Calculated properties

According to r2SCAN, Al4 C7 Sc2 Zr2 (space group P-3m1, No. 164) has a calculated density of 4.21 g/cm3, an atomisation energy per atom of 6.31 eV atom⁻¹ and a density of states at the Fermi level of 0.473 per eV per atom.
According to r²SCAN+rVV10, scheelite-type sodium perrhenate has a magnetization M of 0.00 μB per atom.
According to r²SCAN+rVV10, Ag2 F2 S1 Se1 Sr2 (space group R3m, No. 160) has an average volume per atom of 20.5 Å3/atom.
According to r2SCAN, the (001) face of Ni1 Ru1 Ta2 (space group Cmcm, No. 63) has a surface energy γ of 2.47 J/m^2.
At the r2SCAN level, interstitial He in Lu8Al4C9 (space group P2/m) (remark: in a cell of 42 atoms) shows a binding energy of a single interstitial He atom of -0.68 eV and a volume occupied by a single inserted He atom of 4.0 Å3.
According to HSE06, Ag1 Ga7 O28 Ti8 (space group P1, No. 1) has a formation energy per atom of -2.41 eV atom⁻¹.
At the r2SCAN level, ZnBeSiO4 (space group R3) shows a formation energy per atom of -2.64 eV atom⁻¹.
At the r2SCAN level, Al2 O9 V4 (space group P321, No. 150) (remark: the magnetic order is undecided) shows a magnetization M of 0.00 μB per atom.
At the r²SCAN+rVV10 level, the (301) face of Ba1 Ir4 Sb12 (space group Im-3, No. 204) shows a surface energy γ of 1.03 J/m^2.
At the HSEsol level, TlSr5Zn12O18 (space group Pm) shows a magnetization M of 0.00 μB per atom.
At the r2SCAN level, Al1 Ca1 Ge1 La1 O6 (space group Pc, No. 7) shows a magnetization M of 0.00 μB per atom.
At the r2SCAN level, CeSc2In9(BO3)12 (space group P312) (remark: the magnetic order is undecided) shows a magnetization M of 0.02 μB per atom.
According to RPBE, the (001) face of Pd1 Rh7 Te1 Zn6 (space group P4mm, No. 99) has a RPBE adsorption energy of CO of -1.24 eV.
At the HSE06 level, Rb2Zn3O4 (space group C2/c) shows a calculated lowest direct bandgap of 3.14 eV and a calculated Eg^SOC of 3.14 eV.
At the r2SCAN level, B4 Re1 U1 (space group Pmmm, No. 47) shows a calculated density of 11.90 g/cm3, an energy relative to competing phases of 290 meV per atom, an atomisation energy per atom of 6.58 eV atom⁻¹ and a density of states at the Fermi level of 0.34 per eV per atom.
At the r²SCAN+U level, CuCrO4 (space group Imma) shows a magnetization M of 0.00 μB per atom.
At the r2SCAN level, B2 Ni5 (space group C2/c, No. 15) shows a formation energy per atom of -0.26 eV atom⁻¹.
At the HSEsol level, Mg31 S8 Sn1 Te24 (space group Cmm2, No. 35) shows a calculated Eg^SOC of 1.23 eV, a calculated density of 3.59 g/cm3 and an energy relative to competing phases of 63 meV per atom.
According to r²SCAN+rVV10, Cu1 K1 Rb1 Se4 V1 (space group C2/c, No. 15) has a calculated density of 4.16 g/cm3, an energy relative to competing phases of 0 meV per atom and an atomisation energy per atom of 3.76 eV atom⁻¹.
At the HSE06 level, As6 Ge5 Si67 (space group Cm, No. 8) shows a calculated electronic band gap of 0.54 eV.
At the r²SCAN+D4 level, erbium dichloride (space group F-43m, No. 216) shows a compression modulus of 32 GPa.
According to r²SCAN+U, Hf1 O8 Ti3 (space group P-4m2, No. 115) has a calculated density of 5.15 g/cm3 and an energy relative to competing phases of 26 meV per atom.
According to r²SCAN+rVV10, Ba1 Hg1 Te2 (space group P21/c, No. 14) has a magnetization M of 0.00 μB per atom.
At the r2SCAN level, NdMg2Ni9 (space group R-3m) (remark: 4f moments left out) shows a largest local moment of 0.45 Bohr magnetons, a saturation magnetization of 0.24 T, an abs((N_↑ − N_↓)/(N_↑ + N_↓)) at EF of 51 % and a magnetic energy difference ΔE = E_other − EFM (lowest-energy other order) of 13 meV per magnetic atom.
According to r2SCAN, C3 Hf1 Nb1 Ti1 (space group Imm2, No. 44) has a calculated density of 8.70 g/cm3, an energy relative to competing phases of 25 meV per atom, an atomisation energy per atom of 7.62 eV atom⁻¹ and a density of states at the Fermi level of 0.28 per eV per atom.
At the r2SCAN level, the (110) face of roquesite (copper indium sulfide) shows an ionisation energy of 5.19 eV. Experiment gives CuInS2 (I-42d) an ionisation energy of 5.05 eV.
According to r²SCAN+rVV10, I9 Re2 W1 (space group P21/m, No. 11) has a magnetization M of 0.00 μB per atom.
According to r2SCAN, ZrTiMnAl3 (space group P63mc) has a calculated density of 4.59 g/cm3, an energy relative to competing phases of 24 meV per atom, an atomisation energy per atom of 4.52 eV atom⁻¹ and a density of states at the Fermi level of 0.53 per eV per atom.
At the r²SCAN+U level, cobalt rhodite (space group Fd-3m, No. 227) shows a largest local moment of 2.48 Bohr magnetons, a saturation magnetization of 0.00 T and a magnetic energy difference ΔE = E_other − EFM (lowest-energy other order) of -6 meV per magnetic atom. When CoRh2O4 (Fd-3m) is measured, the ordered moment is 3.11 μB (cubic spinel, for Co, 4 K, neutron powder diffraction).
At the r²SCAN+rVV10 level, Br48 Co2 Zr25 (space group R3m, No. 160) shows a magnetization M of 0.00 μB per atom.
At the HSE06 level, Be1 Cu2 Te4 Zr1 (space group P-42m, No. 111) shows a formation energy per atom of -0.56 eV atom⁻¹.
At the r²SCAN+rVV10 level, Mg27Te17Se6S4 (space group F-43m) shows a formation energy per atom of -1.18 eV atom⁻¹.